First-principles data

Crystal, Space group, System, expt., Theory, Remark, Result
monoclinic CoCr2Se4 (20-1), C2/m, -, -, r²SCAN+rVV10, -, semilocal electron affinity 5.04 eV; semilocal ionisation energy 5.41 eV
monoclinic Fe3CoGa (100), Cm, -, -, r²SCAN, -, surface energy 1.87 J/m2
orthorhombic V2O3, Ibca, -, -, r²SCAN+U, -, energy of a vacancy of O in a face 4.88 eV
rhombohedral BiSc3Te2, R-3m, -, -, r²SCAN+rVV10, -, density 6.40 g/cm³; energy above competing phases 4 meV/atom; cohesive energy 4.57 eV/atom; states at Fermi level 0.45 per eV per atom
orthorhombic BaCaZn, Cmcm, -, -, r²SCAN+rVV10, -, density 3.52 g/cm³; energy above competing phases 32 meV/atom; cohesive energy 2.18 eV/atom; states at Fermi level 0.80 per eV per atom
orthorhombic BaCaAg3, Cmcm, -, -, PBEsol, -, volume 27.3 Å³/atom
orthorhombic Y4Ge5Si2, C2221, -, -, r²SCAN, -, energy of formation -0.73 eV/atom
rhombohedral Mg2Be17, R-3m, -, -, r²SCAN+rVV10, -, energy of formation 0.06 eV/atom
monoclinic Rb2Zr3Te6, C2/m, -, -, r²SCAN, -, density 5.16 g/cm³; energy above competing phases 0 meV/atom; cohesive energy 4.10 eV/atom; states at Fermi level 0.47 per eV per atom
monoclinic Pd6Ag3Ge, P21/m, -, -, r²SCAN, -, shear modulus 38 GPa; Young's modulus 104 GPa
tetragonal Ag2ZnSiS4, I-4, -, "Ag2ZnSiS4 (monoclinic, Pc): band gap = 3.28 eV (direct)", an optimally tuned hybrid with spin-orbit coupling, -, calculated band gap 3.41 eV
K2Hf3Se6, C2/m, (130) surface, -, r²SCAN, -, surface energy 0.40 J/m2
cubic Ca4B6O13, I-43m, -, -, r²SCAN, -, net moment 0.00 μB/atom
hexagonal Y2O2S, P-3m1, -, -, optB86b-vdW, -, net moment 0.00 μB/atom
triclinic CoTe7S7O29(SO3), P1, -, -, r²SCANh, the magnetic order is undecided, net moment 0.06 μB/atom
monoclinic V2O3(SO4)2, C2/c, -, V2O3(SO4)2 (P21/c): volume = 13.47 Å³/atom (diffraction), r²SCAN, -, volume 12.5 Å³/atom